Computed values

PBE0+SOC run on beta′-molybdenum(VI) oxide, shear strain of +4.5% between the [010] and [001] directions finished: calculated direct gap Eg,dir = 3.610 eV; vs experimental value: MoO3 (orthorhombic alpha-MoO3, Pnma): smallest direct gap = 3.2 eV (nanostructure, diffuse reflectance spectroscopy)
HSE12s+SOC run on tetragonal SrCu₂Te₂ (#139), under uniaxial strain of +2.4% in the [100] direction finished: lowest zone-center optical phonon frequency (negative if imaginary) = 45.69 cm-1
MS0 run on NbCuNi6 (Cmmm) finished: formation energy = -0.03 eV/atom
r²SCAN run on tetragonal platinum monosulfide (PtS) (#131) finished: shear modulus (VRH average) = 35.59 GPa, Young's modulus E in the Hill approximation = 98.70 GPa, C11 = 214.8 GPa, C12 = 58.33 GPa, C13 = 128.2 GPa, C33 = 322.9 GPa